Simulation summary

formula, space group, experiment, functional, volume [Å³ per atom]
Ge1 O6 W2, P42/mnm, -, r²SCAN, 10.5
lithium holmium yttrium telluride (Li2HoYTe4), P2/m, -, r2SCAN+rVV10, 28.2
Ni1 O8 P2 Ti1, C2/m, -, r2SCAN+U, 10.8
Ni-Cu-Sn compound NiCu2Sn3, P63/mcm, -, r²SCAN, 18.0
Ge1 Si3 Ti2, Amm2, -, r²SCAN, 14.7
NiPd2B, Pnma, -, r²SCAN, 11.6
Heusler LiIrGa2, -, volume 13.53 Å³/atom (diffraction), LDA, 13.2
sodium palladium selenide (Na2PdSe2), Immm, -, r2SCAN+rVV10, 21.7